DFT results

r²SCAN gives Zn8Ti3Zr in P3m1 a mean atomic volume of 15.2 Å³/atom.
r²SCAN+U gives YFePoO6 in P-31c a mean atomic volume of 13.1 Å³/atom.
r²SCAN predicts that ZnPd5Zr in P4/mmm has a mean atomic volume of 16.1 Å³/atom.
r²SCAN predicts that CuNi3Cr in C2/c has a mean atomic volume of 11.1 Å³/atom.
r²SCAN gives Rb3Mg2PaO6 in C2/m a mean atomic volume of 15.3 Å³/atom.
r²SCAN+rVV10 predicts that Y3CeK4Se8 in R-3m has a mean atomic volume of 29.2 Å³/atom.
r²SCAN+rVV10 gives GaNaRb2I4 in P2/m a mean atomic volume of 40.9 Å³/atom.
r²SCAN gives Sc3PTe2 in C2/m a mean atomic volume of 23.1 Å³/atom.
r²SCAN predicts that Au4Mg3 in I4/mmm has a mean atomic volume of 17.5 Å³/atom.
r²SCAN+rVV10 predicts that C14H16F2N2O3 in P-1 has a mean atomic volume of 8.8 Å³/atom.
r²SCAN+rVV10 gives Li3Pa2PuTe6 in C2/m a mean atomic volume of 28.8 Å³/atom.
r²SCAN predicts that HfAuZn2 in Cmcm has a mean atomic volume of 16.7 Å³/atom.
r²SCAN+rVV10 gives CuTl2LiCl4 in Fddd a mean atomic volume of 24.4 Å³/atom.
r²SCAN gives V3Si in I-42m a mean atomic volume of 13.2 Å³/atom. As measured, V3Si (Pm-3n) has a volume of 13.15 Å³/atom (diffraction).
r²SCAN gives Nb5Si4 in P41212 a mean atomic volume of 15.8 Å³/atom.
r²SCAN predicts that Ga7In6 in R-3m has a mean atomic volume of 22.0 Å³/atom.
r²SCAN predicts that FrBH4 in F-43m has a mean atomic volume of 17.6 Å³/atom.
r²SCAN gives In3MnY3Ge2 in P-62m a mean atomic volume of 22.4 Å³/atom.
r²SCAN+U+rVV10 predicts that C8H16CoO12 in P-1 has a mean atomic volume of 8.8 Å³/atom.
r²SCAN predicts that IrNi6Cr2 in Fmmm has a mean atomic volume of 11.4 Å³/atom.
r²SCAN predicts that Zn2IrNi9 in P4/mmm has a mean atomic volume of 11.2 Å³/atom.
r²SCAN predicts that TiCrAgS4 in P1 has a mean atomic volume of 19.8 Å³/atom.
r²SCAN predicts that Sr2CoN2 in C2/m has a mean atomic volume of 17.8 Å³/atom.
r²SCAN gives In2Ag3Ca2 in C2/m a mean atomic volume of 24.1 Å³/atom.